DFT results

Cu2SiS3 (Imm2) by r2SCAN meta-GGA => computed minimum vertical gap between the valence and conduction bands 0.45 eV; vs measured: Cu2SiS3 (Cc): band gap = 2.56 eV (powder)
PdHgCd2 (I4/mmm) by DFT (PBE) => ΔEf -0.16 eV atom⁻¹